Compound; Space group; System; Method; Remark; Result; expt.
polar orthorhombic (Pca21) HfO2 with Ce on 6.25% of the cation sites; -; (111) film, equibiaxial strain 0%, one SQS realization, cell contents Hf30Ce2O64; r2SCAN+rVV10; not checked against measurements; "lattice parameter a 5.248 Å; lattice parameter b 5.051 Å; c-axis lattice parameter 5.077 Å"; -
orthorhombic LuIrGe; Pnma; cell setting with b < a < c; r2SCAN; -; "lattice parameter a 6.696 Å; b 4.216 Å; c-axis lattice parameter 7.554 Å"; a = 6.681, b = 4.202, c = 7.544 Å (diffraction, on the paper's own axes)